tetragonal strontium rhodium cadmium nitride Sr₂RhCdN in P4/mmm, uniaxially strained by -1% along [001] by DFT (LDA) → mean atomic volume 21.3 Å³ per atom
Fe2Rh8Zn2SnPb3 in I4/mmm, -1.6% uniaxial strain along [001] by DFT-PBEsol → mean atomic volume 15.2 Å³ per atom
HfGeO4 in C2/m by DFT (r2SCAN) → mean atomic volume 12.7 Å³ per atom [measured: HfGeO4 (I41/a): volume = 10.34 Å³/atom (diffraction)]
orthorhombic magnesium tetraboride (MgB₄) in Pnma by DFT (r2SCAN) → mean atomic volume 8.9 Å³ per atom [measured: volume = 9.04 Å³/atom (diffraction)]